Calculated properties

Calculations on Ni$_2$TiSi (space group Fm-3m, cubic) with r²SCAN yield a volume of 11.8 Å^3/atom.
Calculations on CaGa$_2$Te$_4$ (space group Cccm, orthorhombic) with r2SCAN+rVV10 yield a volume of 31.1 Å^3/atom.
Calculations on Ag$_3$Au$_5$ (space group Cmmm, orthorhombic) with r²SCAN yield a volume of 17.4 Å^3/atom.
Calculations on C15 ZrCo2 (space group Fd-3m) with r²SCAN yield a volume of 14.0 Å^3/atom. When it is measured, the volume is 13.89 Å³/atom (diffraction).
With r²SCAN, we obtain for orthorhombic AgHgAsO4 (space group Cmcm, #63) a volume of 14.1 Å^3/atom.
Calculations on HgGa$_2$Se$_2$ (space group R-3m, rhombohedral) with rev-vdW-DF2 yield a volume of 27.4 Å^3/atom.
With r²SCAN, we obtain for Mg$_2$AlSbN$_4$ (space group Pmn2$_1$, orthorhombic) a volume of 12.5 Å^3/atom.
Calculations on cubic zinc telluride with r²SCAN yield a volume of 28.7 Å^3/atom. Measurements on ZnTe (F-43m) find a volume of 28.22 Å³/atom (diffraction).
Calculations on Nb$_3$Cr$_3$N (space group Fd-3m, cubic) with GGA-PBEsol yield a volume of 13.1 Å^3/atom.
With GGA-PBEsol, we obtain for orthorhombic ScRuSi a volume of 15.7 Å^3/atom.
Calculations on Tm$_3$Ni$_2$Hg$_2$ (space group Cmmm, orthorhombic) with r2SCAN+rVV10 yield a volume of 20.1 Å^3/atom.
With r²SCAN, we obtain for Y4AgIn3 (space group P4/mmm) a volume of 25.9 Å^3/atom.
Calculations on MgZn$_7$Se$_8$ (space group F-43m, cubic) with HSE yield a volume of 23.6 Å^3/atom.
Calculations on Ba$_4$CaCu$_2$V$_4$F$_{28}$ (space group C2, monoclinic) with r2SCAN+U yield a volume of 14.1 Å^3/atom.
With r²SCAN, we obtain for Cu2ZnSiTeS3 (space group Cm) a volume of 19.8 Å^3/atom.
Calculations on Ba$_3$BiO (space group P6$_3$/mmc, hexagonal) with r²SCAN yield a volume of 32.6 Å^3/atom.